Simulation summary

GeSi3O8 (Cmmm) / PBEsol / calculated widest gap near the Fermi level: 3.466 eV / calculated gap between filled and empty levels: 3.466 eV
monoclinic In₂Ga₃P₃As₂ (Cm) / PBE0@PBE / calculated widest gap near the Fermi level: 1.830 eV / calculated gap between filled and empty levels: 1.830 eV
rhombohedral CuGaSTe (R3m), neutral copper-on-gallium antisite, 28-atom cell / vdW-DF-cx / calculated widest gap near the Fermi level: 0.540 eV / calculated gap between filled and empty levels: 0.000 eV
rhombohedral GaAl₃O₆ (R3) / HSE03 / calculated widest gap near the Fermi level: 6.845 eV / calculated gap between filled and empty levels: 6.845 eV [experiment: GaAl3O6 (alloy, R-3c): band gap 7.88 eV (film, XPS energy-loss onset)]